First-principles data

At the PBEsol level, Cu2BaS2 in I4_1/amd (biaxially strained by -2% in the (001) plane) shows an atomic volume of 23 Å^3/atom. In experiments on unstrained Cu2BaS2 (Pnma), the volume is 19.51 Å³/atom (diffraction).

At the PET-OMat-S (machine-learned potential) level, Ni2TaSi2 in I4/mmm shows an atomic volume of 13 Å^3/atom.

At the GFN1-xTB (tight binding) level, Ti3HfCN3 in P4/mmm (remark: without LO-TO splitting) shows a highest-frequency Γ mode without LO–TO splitting of 683 cm-1.

According to HISS, MnCr2Ti in F-43m has an atomic volume of 12 Å^3/atom.

According to r2SCAN, Bi2SrO6 in P-31m has a heat of formation of -1.5 eV atom⁻¹.

According to HSE06, Sc3GaO6 in P-3m1 (on the lattice of Sc3InO6) has an average nearest-neighbor distance of 2.083 Å and an average distance from the Ga site to its 6 nearest neighbors of 2.173 Å.

At the r2SCAN level, fluorite-type MgF2 in Fm-3m shows a density of 3.510 g/cm³, an average nearest-neighbor distance of 2.123 Å, a lattice constant a of 4.904 Å and a shortest interatomic distance involving Mg of 2.123 Å. Experiment gives MgF2 (sellaite, P42/mnm) a density of 3.18 g/cm³.

At the PBEsol level, Ca3SeC3 in P-6m2 shows a calculated E_g^dir of 1.915 eV.

According to CAM-B3LYP+SOC, rhombohedral AlBiO3 has a calculated E_g^dir of 6.543 eV.

At the HSE06 level, CMn2 in P-3m1 shows a calculated electronic band gap of 0.0 eV.

According to HSE06, Zr2Sc8CdMg in I4/mmm (biaxially strained by +0.8% in the (110) plane) has a calculated electronic band gap of 0.0 eV.

At the PET-MAD-S 1.6 (machine-learned potential) level, GaZnMo4C2 in P-6m2 (remark: without LO-TO splitting) shows a highest-frequency Γ mode without LO–TO splitting of 585 cm-1.

According to AM05, FePt5 in Cmmm has an atomic volume of 14 Å^3/atom.

According to LDA, Zn3V in Cmcm has a net spin moment of 0.1 μ_B/atom.

According to PBEsol, InGaS2Se in Cm has a heat of formation of -0.6 eV atom⁻¹.

According to r²SCAN+rVV10, PbBa2SrTeSe3 in Pm (remark: doubtful: it includes the strain energy of another functional's geometry) has a heat of formation of -1.9 eV atom⁻¹.

At the HSE06 level, Sn2AuAg3 in P-3m1 shows a frequency of the lowest Γ-point optical mode (negative values denote imaginary frequencies) of 24.74 cm-1.

At the LDA level, tetragonal CHN (4.5 GPa) shows an atomic volume of 9 Å^3/atom.

At the BLYP level, Zn2PtCa in P4/mmm (remark: doubtful) shows a mean Fermi velocity ⟨v_F⟩ of 7.860 10⁵ m/s.

According to r²SCAN-L, NaCs2AsBr6 in Fm-3m has an atomic volume of 34 Å^3/atom.

At the PET-OMAD-S (machine-learned potential) level, Ag3PS4 in I-42m shows a C44 of 18.72 GPa, an isotropic Poisson ratio (VRH) of 0.391, a longitudinal wave speed c_L in a polycrystal of 4.186 km s⁻¹, an aggregate shear-wave velocity V_S of 1.770 km s⁻¹ and a θ_D from the mean sound velocity of 216.6 K.

According to vdW-DF-C09, Al2Co in Fm-3m has an atomic volume of 15 Å^3/atom.

According to PBEsol, ZrSrSi2O7 in C2 has an atomic volume of 13 Å^3/atom. As measured, ZrSrSi2O7 (P21/c) has a volume of 13.28 Å³/atom (295 K, diffraction).

According to PBEsol+DMFT, Ga3Co4Ge in P4/mmm has a long-time d-shell moment in the paramagnet (maximum over sites) of 0.309 Bohr magnetons, a highest instantaneous on-site magnetic moment of the d electrons of 1.374 Bohr magnetons and a mass enhancement m*/m of 1.571.